First-principles data

[DFT (PBEsol)] tetragonal Rh₃Si (I4/mcm) (remark: without LO-TO splitting): top zone-centre optical mode = 407 1/cm
[hybrid DFT (HSE06)] rhombohedral KCsBr₂ (R3̄m) (remark: without LO-TO splitting): top zone-centre optical mode = 111 1/cm
[DFT (PBEsol)] α-gallium oxide, +4.5% uniaxial deformation along [11̄00] (remark: without LO-TO splitting): top zone-centre optical mode = 671 1/cm [expt.: Ga2O3 (corundum, R-3c): highest zone-centre phonon 686.7 cm⁻¹ (film, Raman scattering)]
[hybrid DFT (HSE06)] hexagonal Ir₆WZr (P6̄m2) (remark: without LO-TO splitting): top zone-centre optical mode = 247 1/cm